When RuRh₂In₂Ga [I4/mmm] is calculated with PBEsol, the mean atomic volume is 15.3 Å^3/atom.
When unstrained BaNiO3 (P63/mmc) is measured, the volume is 13.20 Å³/atom (diffraction). When 2H-barium nickelate [P6₃/mmc] (-2% uniaxial strain along [0001]) is calculated with HISS+SOC, the mean atomic volume is 12.8 Å^3/atom.
When antimony phosphate [Cmcm] is calculated with SevenNet-l3i5 (machine-learned potential), the lowest zone-center optical phonon frequency (negative if imaginary) is 24.59 cm⁻¹.
When LiLa₂CuO₂Te₂ [P-4m2] is calculated with PBEsol, the static ε_r is 18.4.
When La₂Ni₂O₃N [Fmmm] is calculated with PBEsol+DMFT, the largest long-lived d-shell local moment in the paramagnetic state is 0.341 μ_B, the maximum instantaneous local moment of a d shell is 1.044 μ_B and the quasiparticle mass enhancement is 2.017.
When Sr2Sb2O7 [Imma] (-0.8% biaxial strain in the (001) plane) is calculated with r2SCAN, the mean atomic volume is 13.5 Å^3/atom.
When In₃Ga₂Al₂As₇ [R3m] is calculated with PET-OMAD-S+D3(BJ) (machine-learned potential), the compression modulus is 64 GPa.
When NbW3 [P42/mmc] is calculated with PBEsol (remark: without LO-TO splitting), the maximum zone-center phonon frequency (no LO-TO splitting) is 291 cm⁻¹.
We ran r2SCAN on CuAl₃P₂Se₂ [P-4m2] (-1% biaxial strain in the (001) plane) and found that its mean atomic volume is 20.9 Å^3/atom.
When ZrNbMo4 [P-3m1] is calculated with HSE06, the density of states within about 0.2 eV of the Fermi energy is 0.575 states/eV per atom, the arithmetic mean of the Voigt and Reuss shear moduli is 72.93 GPa, the Hill Young's modulus E_H is 196.7 GPa, the stiffness matrix element C11 is 340.2 GPa, the stiffness matrix element C12 is 158.3 GPa and the stiffness matrix element C13 is 186.5 GPa.
We ran HSE06+BSE on Mg2HfO4 [C2/m] (-0.75% biaxial strain in the (100) plane) and found that its binding energy E_b of the lowest-energy direct exciton is 0.586 eV, its energy of the first bright exciton is 4.986 eV and its BSE refractive index at 589 nm is 1.895.
When La₂AsSb [P4/mmm] is calculated with r2SCAN, the calculated bandgap energy is 0.00 eV.
When NaCaIrH6 [F-43m] is calculated with N12, the mean atomic volume is 10.0 Å^3/atom.
When LaH₂Br [R-3m] is calculated with r²SCAN+D3(BJ), the lowest zone-center optical phonon frequency (negative if imaginary) is 42.20 cm⁻¹.
When Sr3Fe2O5 (Immm) is measured, the ordered moment is 2.76 μB (for Fe, at 1.4 K, by neutron diffraction, on a powder). When Sr₃Fe₂O₅ [Immm] (at 6 GPa) is calculated with vdW-DF-C09, the density of states within about 0.2 eV of the Fermi energy is 0.505 states/eV per atom, the spin polarisation in the vicinity of the Fermi level is -65.15 % and the largest atomic spin magnetic moment is 2.663 μ_B.
In experiments on unstrained BaSi2 (orthorhombic, BaSi2 type, Pnma), the band gap is 1.3 eV (300 K, indirect; one of two listed values). When orthorhombic barium disilicide (-3% uniaxial strain along [010]) is calculated with r2SCAN, the calculated bandgap energy is 1.06 eV.